DFT results

crystal, space group, system, observed, method, remark, result
monoclinic lanthanum orthoniobate, -, -, static permittivity 19.3 (microwave dielectric ceramic), B3LYP, -, static relative permittivity 15.8
In2Na2SiS6, "Cc, #9", on the r2SCAN structure, band gap 3.27 eV (monoclinic), G0W0 from PBE, -, calculated band gap 3.88 eV
tritantalum pentanitride (Ta3N5), "Cmcm, #63", -, -, DFT-HSE06, -, calculated band gap 2.27 eV
zinc disulfide (ZnS2), "Pa-3, #205", -, -, rev-vdW-DF2, -, calculated minimum direct energy gap 1.64 eV
ZnY2BaO5, "Pnma, #62", -, volume 13.81 Å³/atom (diffraction), DFT-HSE06, -, volume 13.8 Å³/atom
Hg3Tl2S4, "C2/c, #15", -, -, SCAN, -, calculated minimum direct energy gap 2.07 eV
tetragonal bismuth(III) oxyiodide, -, -, band gap 1.8 eV, rVV10, -, calculated band gap 1.35 eV
Fe2P-type Pt2Ge, -, -, -, PBE+D3, -, volume 15.3 Å³/atom
FeB-type YNi, Pnma, -, volume 20.34 Å³/atom (diffraction), r²SCAN+D3, -, volume 19.7 Å³/atom
D03 triiron silicide, -, -, "saturation moment per atom 1.15 μB (D0_3, polycrystal, 300 K, MPMS magnetometry)", OFR2, -, magnetic moment per atom 1.24 μB per atom
spinel mercury thioindate, -, -, a = 10.812 Å (spinel), DFT-HSE06, -, length of lattice vector a 10.921 Å
perovskite potassium trifluoronickelate, "Pm-3m, #221", -, -, r²SCAN0, -, c33 178 GPa; c44 41.4 GPa; c66 41.4 GPa
orthorhombic disilver sulfate, -, -, "a = 5.796, b = 10.224, c = 12.667 Å (diffraction, on the paper's own axes)", r²SCAN+rVV10, -, length of lattice vector a 5.522 Å; unit-cell parameter b 10.814 Å; c-axis length 12.546 Å
rutile manganous fluoride, "P42/mnm, #136", -, highest zone-centre phonon 476 cm⁻¹ (polarized Raman scattering at room temperature), "PET-OMat, harmonic, on a structure that the potential relaxed and DFT didn't", without LO-TO splitting, highest phonon wavenumber at q = 0 (without LO–TO splitting) 450 1/cm
orthorhombic perovskite samarium ferrite, -, -, volume 11.63 Å³/atom (diffraction), rev-vdW-DF2, -, volume 11.6 Å³/atom
Mn5Si3O12, Ia-3d, -, -, PBE0, -, calculated band gap 3.62 eV